crystal & symmetry & case & functional & remark & result & measured \\
\hline
LaCu2Ge2 & I4/mmm & neutral La vacancy, 25-atom cell & r²SCAN & - & D(E) averaged from about 0.4 eV below to about 0.4 eV above EF 0.328 states/eV per atom & - \\
In₃P₂Sb & Imm2 & (100) surface, 8.7 Å slab & HSE & - & calculated minimum direct energy gap 1.712 eV & - \\
ordered Sn₀.₂₅Si₀.₅Ge₀.₂₅ & Fmm2 & - & PET-OMAD-S (machine-learned potential) & - & compression modulus 61 GPa & - \\
ordered Hf₀.₅Zr₀.₅ & P6̄m2 & substitutional Nb on the Zr site (Nb_Zr), -3% biaxial strain in the (0001) plane, 1/18 doping & LAK & - & D(E) averaged from about 0.4 eV below to about 0.4 eV above EF 0.866 states/eV per atom & - \\
Ba₂MnFeO₆ (barium manganese iron oxide) & P4/mmm & substitutional F on the O site (F_O) (next to 2 Mn), doped with 16.7% fluorine & GGA-PBE & - & D(E) averaged from about 0.4 eV below to about 0.4 eV above EF 0.244 states/eV per atom; spin polarization near the Fermi level 8.74 %; total spin magnetic moment of the cell 7.555 μ_B; largest atomic spin magnetic moment 3.002 μ_B & - \\
GeSe & - & sheet & GGA-PBEsol & - & electron affinity χ 3.51 eV & - \\
barium diselenide & C2/c & - & r²SCAN & - & V/N 33.7 A^3/atom & volume 33.10 Å³/atom (diffraction) \\
ordered SrZr₀.₅Ti₀.₅O₃ & I4/m & (100) surface, 11.2 Å slab & RPBE & doubtful: it includes the strain energy of another functional's geometry & surface energy per unit area 0.85 J/m2 & - \\
palladium monoselenide & P6₃/mmc & (112̄0) surface, 3.8 Å slab & GGA-PBEsol & - & work function Φ 4.67 eV & - \\
NaInTe₂ (sodium indium telluride) & I4/mcm & (101) surface, 10.8 Å slab & PBE0@PBE & - & electron affinity χ 3.51 eV & - \\
AgBiOCl₂ & Cmcm & sheet, 2-layer & DFT-LDA & doubtful: the cells may differ in a second way, such as a distortion that only some of them made, so their differences needn't come from the stated change & electron band mass 0.57 m_e & - \\
Ge2SiCN4O2 & P1 & - & PBE+D3(BJ) & - & formation energy from the elements -0.63 eV/atom & - \\
Cd₆TeSSe₄ & Cm & - & Stillinger-Weber (force field) & - & compression modulus 52 GPa & - \\
vacancy-ordered double perovskite cesium hexaiodoplatinate(IV) & - & - & r²SCAN & - & calculated band gap Eg 0.74 eV & optical gap 1.3 eV (powder, UV-vis-NIR with integrating sphere) \\
TiGeO4 & Cmmm & - & r²SCAN & - & V/N 9.9 A^3/atom & - \\
intermetallic FeCoNi & Imm2 & - & GGA-PBEsol & - & V/N 10.7 A^3/atom & - \\